CsRbCaF4 [I4mm, no. 107]; LDA; cell volume per atom 18.9 Å3/atom
Zn2STe [R3m]; GGA-PBEsol (remark: without LO-TO splitting); highest Γ-point phonon frequency 323 cm-1
W3SnSe4Te4 [Pmm2, no. 25]; HSE (remark: doubtful: it includes the strain energy of another functional's geometry); heat of formation -0.13 eV/atom
Al4NP3 [R3m, no. 160]; optB88-vdW; c33 213.6 GPa; c44 45.34 GPa; Poisson's ratio (Hill) 0.283; Vickers hardness predicted by an empirical model 7.194 GPa; longitudinal sound velocity v_l (polycrystalline) 7.990 km s⁻¹; polycrystalline transverse sound velocity 4.398 km s⁻¹
AlBN2 [P3m1, no. 156], under biaxial strain of +0.5% in the (0001) plane; r²SCAN; lowest zone-centre optic mode frequency (negative when imaginary) 318.0 cm-1; average κ_L at 300 K 18.44 W/(m·K); in-plane (⊥ c) lattice thermal conductivity at 300 K 12.71 W/(m·K); κ_L along the c axis at 300 K 29.90 W/(m·K); average κ_L at 300 K (isotopically pure) 18.55 W/(m·K)
Ca2Cu2BiAs [P-6m2, no. 187]; LDA; cell volume per atom 20.9 Å3/atom
zincblende Si0.5Ge0.5 [F-43m, no. 216], 4.5 GPa; PBEsol on HSE06 bands with spin–orbit coupling; μ_n (directional avg., T = 300 K) 999.1 cm²/Vs; one-third of the trace of the hole mobility tensor at 300 K 1502 cm²/Vs
zinc silicon nitride [I-42d, no. 122], under biaxial strain of -2% in the (110) plane; HSE (remark: without LO-TO splitting); highest Γ-point phonon frequency 932 cm-1
YRu2GaSi [I4mm, no. 107]; HSE; near-Fermi-level density of states (DOS, window half-width ≈ 0.2 eV) 0.202 states/eV per atom
Nb2CP2 [C2/m]; HSE06+D3(BJ); bulk modulus B 222 GPa
tetragonal zircon bismuth vanadate [I41/amd, no. 141]; r²SCAN (remark: without LO-TO splitting); highest Γ-point phonon frequency 877 cm-1; vs observed: highest zone-centre phonon 858 cm⁻¹ (Raman)
Ca2AgCd [P4/mmm], on the lattice of Ca2AgIn; HSEsol; calculated band-gap energy 0.00 eV
AuRhO2 [R-3m, no. 166]; LDA; c13 177.5 GPa; c33 397.7 GPa; c44 32.59 GPa; Poisson's ratio (Hill) 0.387; longitudinal sound velocity v_l (polycrystalline) 4.947 km s⁻¹; polycrystalline transverse sound velocity 2.127 km s⁻¹
ZrPt2S2Se4 [P3m1, no. 156]; rVV10; near-Fermi-level density of states (DOS, window half-width ≈ 0.2 eV) 0.097 states/eV per atom; VRH shear modulus G 26.86 GPa; isotropic Young's modulus in the Voigt–Reuss–Hill (VRH) scheme 67.04 GPa; c11 139.8 GPa; c12 40.65 GPa; c13 23.04 GPa
BaLaZn2Si2 [C2/m]; r²SCAN; near-Fermi-level density of states (DOS, window half-width ≈ 0.4 eV) 0.470 states/eV per atom
C49-titanium disilicide; HSE; cell volume per atom 14.0 Å3/atom; vs observed: TiSi2 (Fddd): volume 14.14 Å³/atom (diffraction)